Compound	Space group	experiment	Theory	Heat of formation [eV atom⁻¹]
Sn2LiAs2	R-3m, no. 166	-	SCAN	-0.3
gadolinium hexaboride	Pm-3m, no. 221	-	r²SCAN	-0.5
InTi2C MAX phase	-	-	MS2	-0.7
scandium aluminate perovskite	Pnma, no. 62	-	GGA-PBE	-3.2
A15-type V3Ge	-	formation enthalpy = -141.2 kJ/mol (cubic, 298 K)	LAK	-0.3
EuKGeS4	P21, no. 4	-	LAK	-1.3
BaV2O8Se	Pnma, no. 62	-	rVV10	-2.3
B3 beryllium selenide	-	-	MS2	-0.9
chalcopyrite AgGaSe2	I-42d	formation enthalpy = -239.4 kJ/mol (298 K, EMF)	AM05	-0.4
rock-salt potassium bromide	Fm-3m, no. 225	formation enthalpy = -394 kJ/mol (298 K)	BEEF-vdW	-1.9
tetragonal PbTiO3	P4mm	formation enthalpy = -1198.7 kJ/mol, or -2.4847 eV/atom (macedonite, 298.15 K)	r2SCAN+rVV10, corrected for spin-orbit coupling	-2.5
layered perovskite distrontium ruthenate	I4/mmm, no. 139	-	rVV10	-2.3
MgTe2O5	Pbcn, no. 60	-	HSE06+D3	-1.5
AlB2-type scandium diboride	-	formation enthalpy = -307 kJ/mol (AlB2 type, solution calorimetry)	optB86b-vdW	-0.9
KZn4B3O9	P2/c, no. 13	-	r2SCAN+D3	-2.1
β-K2SO4-type barium orthosilicate	-	formation enthalpy = -2272.3 kJ/mol (orthorhombic, 298 K)	HSE06+D3	-3.2
zircon-type bismuth orthovanadate	-	-	LAK	-2.2
samarium chromite	Pnma, no. 62	-	vdW-DF2	-3.1
beryllium sulphate	I-4, no. 82	formation enthalpy = -1200.8 kJ/mol, or -2.0742 eV/atom (tetragonal, 298 K)	LAK	-2.0
Sn4As3	R-3m, no. 166	-	HSE06+D3	-0.1
weissbergite (TlSbS2)	P-1	-	revPBE	-0.3
β-Ga2O3	C2/m	formation enthalpy = -259.9 kcal/mol (298 K)	DFT-LDA	-2.2
L21 SnHfNi2	-	-	optB86b-vdW	-0.5
double perovskite cesium sodium bismuth chloride	-	-	GGA-PBE	-1.7
NaCl-type sodium hydride	-	formation enthalpy = -56 kJ/mol, or -0.29 eV/atom (298 K, calorimetry)	r2SCAN+D3	-0.3
wurtzite copper(I) hydride	-	formation enthalpy = 21 kJ/mol (298 K, standard heat of formation)	revPBE+D3	0.2
half-Heusler HfNiSn	F-43m	-	PET-OMATPES (a learned potential that was trained on r2SCAN), at its own relaxed structure and not DFT's	-0.7
orthorhombic ZnGeN2	Pna21	-	vdW-DF2	-0.1
rock-salt BaSe	Fm-3m	formation enthalpy = -89 kcal/mol (298.15 K)	optB88-vdW	-2.2
A15 niobium stannide	Pm-3n, no. 223	NbSn0.3333 (alloy, Pm-3n): formation enthalpy = -21.59 kJ/mol (298 K, Knudsen effusion mass spectrometry at high temperature)	HSE	-0.3
MoPt2-type VPt2	Immm	formation enthalpy = -111.6 kJ/mol, or -0.3856 eV/atom (direct synthesis calorimetry at 1473 K)	vdW-DF2	-0.5
zinc-blende mercuric telluride	-	formation enthalpy = -33.9 kJ/mol (298 K)	vdW-DF2	0.0